r²SCAN-L gives K3YLu2Te6 (space group C2/m) (remark: doubtful) an effective mass of electrons of 0.51 m_e.
MACE-MPA-0 (machine-learned potential) predicts that LiYAuAl (space group F-43m) has a compression modulus of 88 GPa.
PET-OMAD-S (machine-learned potential) gives Sr3Al (space group P4/mmm) a c$_{44}$ of 14.08 GPa, a ν$_{H}$ of 0.210, a longitudinal acoustic velocity (polycrystalline average) of 3.290 km s⁻¹, a transverse sound velocity v$_{t}$ of the polycrystalline aggregate of 1.993 km s⁻¹ and a Debye temperature from elastic constants of 191.2 K.
hybrid DFT (HSE06) predicts that Rb$_{2}$LaYTe$_{4}$ (space group #10) has a calculated band-gap energy of 2.1 eV.
DFT-PBEsol gives Ca$_{5}$Sb$_{2}$OTe (space group #123) a Debye temperature from elastic constants of 301.9 K.
Experimentally, ZnSe (F-43m) has a volume of 22.55 Å³/atom (diffraction). DFT (r2SCAN) gives ZnSe (space group #156) a volume of 23 Å^3/atom.
DFT (LDA) predicts that SrCaSi (space group #216) has an effective mass of electrons of 0.47 m_e.
DFT-PBEsol predicts that half-Heusler TiPtGe (space group #216) (+3% biaxial strain in the (110) plane) has an E(ε) − E(0) of 24.80 meV/atom and a mean biaxial stress (tension positive) of 7.296 GPa.